CsNdHgSe3 (Cmcm): theory against experiment

Volume
- calculated, DFT-r2SCAN: 33.32 Å³/atom
- calculated, r²SCAN+rVV10: 32.14 Å³/atom
- calculated, DFT-HSE06: 33.62 Å³/atom
- measured: 31.80 Å³/atom (153 K, diffraction)

Density
- calculated, r²SCAN+rVV10: 6.13 g/cm³
- calculated, DFT-r2SCAN: 5.94 g/cm³
- calculated, DFT-HSE06: 5.88 g/cm³
- measured: 6.219 g/cm³ (orthorhombic, 153 K, calculated from X-ray cell)